Q: What does r2SCAN+rVV10 give for monoclinic palladium selenite [P21/m, #11]?
A: The average volume per atom is 15.0 Å3/atom.
In the lab, it shows a volume of 15.14 Å³/atom (193 K, diffraction).

Q: What does HSE give for Na3Li8CuAl12O24 [P1]?
A: The average volume per atom is 10.7 Å3/atom.

Q: What does r²SCAN give for trigonal Ti5Pt2AuC4 [P-3m1, #164]?
A: The average volume per atom is 12.3 Å3/atom.

Task: estimate the r2SCAN+rVV10 result for tetragonal Cu2HgSnTe4 [I-42m, #121].
Answer: average volume per atom 29.7 Å3/atom

Task: estimate the r2SCAN+rVV10 result for cubic ordered In0.875Al0.125P [F-43m, #216].
Answer: average volume per atom 24.8 Å3/atom

Task: estimate the r2SCAN+D4 result for alpha-germanium monosulfide.
Answer: average volume per atom 21.0 Å3/atom
As measured, it has a volume of 20.54 Å³/atom (diffraction).

Task: estimate the r2SCAN+rVV10 result for orthorhombic CsAgHfTe3 [Cmcm, #63].
Answer: average volume per atom 32.9 Å3/atom

Task: estimate the r²SCAN result for monoclinic HfAs2O5 [C2/c, #15].
Answer: average volume per atom 14.3 Å3/atom

Q: What does r²SCAN give for orthorhombic ordered Mg0.75Cd0.25O [Cmmm, #65]?
A: The average volume per atom is 10.3 Å3/atom.

Task: estimate the r²SCAN result for monoclinic lanthanum metaborate [C2/c, #15].
Answer: average volume per atom 10.6 Å3/atom
As measured, it has a volume of 10.53 Å³/atom (diffraction).

Task: estimate the r2SCANh result for monoclinic Cu2HgIn2S5 [Cm, #8].
Answer: average volume per atom 22.1 Å3/atom

Q: What does r²SCAN give for trigonal Hf4Mo4Re3Cu [P3m1, #156]?
A: The average volume per atom is 17.2 Å3/atom.